We ran r²SCAN on ordered Ta0.5Nb0.5C (space group P-6, hexagonal) and found that its unit-cell parameter a is 5.305 Å, its lattice parameter c is 6.002 Å, its volumetric mass density is 10.14 g/cm3, its mean nearest-neighbour distance is 2.168 Å, its min. Ta–1NN distance is 2.190 Å and its maximum first-shell Ta–neighbour separation r_max is 2.212 Å.
When CaMgAgN (calcium magnesium silver nitride) (space group F-43m, cubic) is calculated with GGA-PBE, the formation energy from the elements is 0.24 eV atom⁻¹.
We ran r²SCAN on the Hg-Al compound HgAl3 (space group P-6m2, hexagonal) and found that its computed energy gap is 0.00 eV.
We ran HSE06@PBE on AgLiTa2O6 (silver lithium tantalum oxide) (space group Cmmm, orthorhombic) (at 6 GPa) and found that its computed energy gap is 3.33 eV.
When delafossite CuAlO2 (space group R-3m, rhombohedral) is calculated with GGA-PBE, the G_VRH is 78.90 GPa, the modulus of elasticity (Hill average) is 204.6 GPa, the elastic constant C11 is 283.8 GPa, the elastic constant C12 is 72.97 GPa and the elastic constant C13 is 82.06 GPa.
When NiAs-type MoN (-0.5% uniaxial strain along [0001]) is calculated with GGA-PBEsol, the average lateral strain is 0.154 %.
We ran DFT-LDA on ordered Mg0.5Zn0.5F2 (space group Cmmm, orthorhombic) (+1.6% uniaxial strain along [010]) and found that its maximum first-shell Mg–neighbour separation r_max is 1.981 Å and its average lateral strain is -0.315 %.
We ran PBE+D3(BJ) on VMoS2Se2 (space group P-6m2, hexagonal) and found that its volumetric mass density is 5.613 g/cm3, its mean nearest-neighbour distance is 2.436 Å, its unit-cell parameter a is 3.207 Å, its lattice parameter c is 12.26 Å and its ⟨d⟩ from the V site to its 6 NNs is 2.461 Å.
When Ge7C (space group P3m1, trigonal) (+3% shear strain between [0001] and [1-100]) is calculated with GGA-PBEsol, the strain energy is 2.467 meV per atom and the τ_shear is 1.300 GPa.
We ran SevenNet-0 (machine-learned potential) on Sn3GeO4 (space group Cm) (remark: doubtful: it includes the strain energy of another functional's geometry) and found that its formation energy from the elements is -1.16 eV atom⁻¹.
We ran AM05 on CaHfO3 (calcium hafnium oxide) (space group Pm-3m, cubic) (on the lattice of SrHfO3) and found that its computed energy gap is 3.54 eV.
We ran GGA-PBEsol on SnCSi2Te8 (space group P3m1, trigonal) and found that its formation energy from the elements is 0.64 eV atom⁻¹.
We ran GGA-PBEsol on zinc-blende SiC and found that its bulk modulus is 223 GPa. As measured, SiC (F-43m) has a bulk modulus of 227 GPa (3C, Raman).
We ran GFN1-xTB (tight binding) on Mo2SeS3 (space group P3m1) (remark: doubtful: it relaxed to a cell whose proportions differ from the given one's by over 8%) and found that its computed smallest valence-to-conduction band gap at the same k-point is 0.937 eV.
When W4S3Se5 (space group P3m1) (P3m1 order with 25% unlike pairs) is calculated with PBE+D3(BJ), the computed energy gap is 0.65 eV.
When GaAl5N6 (gallium aluminum nitride) (space group P31m, trigonal) (-2% biaxial strain in the (11-20) plane) is calculated with GGA-PBE, the unit-cell parameter a is 5.378 Å, the lattice parameter c is 4.960 Å, the volumetric mass density is 3.797 g/cm3, the mean nearest-neighbour distance is 1.889 Å, the min. N–1NN distance is 1.876 Å and the maximum first-shell N–neighbour separation r_max is 1.960 Å.
When Ag2PbPBr (space group Cmmm, orthorhombic) is calculated with PW91, the computed energy gap is 0.00 eV.
When Nb3Sb (niobium antimonide) (space group Pm-3n, cubic) (+2% biaxial strain in the (111) plane) is calculated with r²SCAN, the mean atomic volume is 18.8 Å3/atom. When unstrained Nb3Sb (Pm-3n) is measured, the volume is 18.19 Å³/atom (diffraction).
We ran GGA-PBEsol on ordered Ga0.8Al0.2As0.8Sb0.2 (space group Imm2, orthorhombic) (-1.2% uniaxial strain along [001]) and found that its mean atomic volume is 24.3 Å3/atom.
When anatase (TiO2) (+2% biaxial strain in the (001) plane) is calculated with GGA-PBE, the strain energy is 7.785 meV per atom and the mean in-plane normal stress in the tension-positive convention is 5.348 GPa.
When rock-salt HfC (space group Fm-3m, cubic) (+2% uniaxial strain along [001]) is calculated with PET-MAD-S 1.6 (machine-learned potential) (remark: without LO-TO splitting), the highest optical phonon frequency at Γ is 424 cm^-1.
We ran GGA-PBE on ordered Hf0.5Ti0.5Si2 (space group F222, orthorhombic) and found that its maximum first-shell Ti–neighbour separation r_max is 2.907 Å.
When CdI2-type PtSe2 is calculated with PBE+D3(BJ), the density of states within about 0.2 eV of the Fermi energy is 0.245 states/eV per atom, the mean Fermi speed is 4.601 10⁵ m/s, the in-plane Drude plasma frequency is 3.083 eV, the ħω_p,c is 2.622 eV, the directionally averaged resistivity–mean free path product is 28.21 10⁻¹⁶ Ω m² and the basal-plane ρλ is 26.75 10⁻¹⁶ Ω m². In the lab, it shows a plasma energy of 1.09 eV (in the basal plane, at 10 K, from infrared reflectivity, on a single crystal) and a plasma energy of 1.09 eV (in the basal plane, 10 K, Drude-Lorentz fit to infrared conductivity).
When Y2V2O3S3 (space group P-4m2, tetragonal) is calculated with PW91, the net magnetic moment μ is 0.38 Bohr magnetons per atom.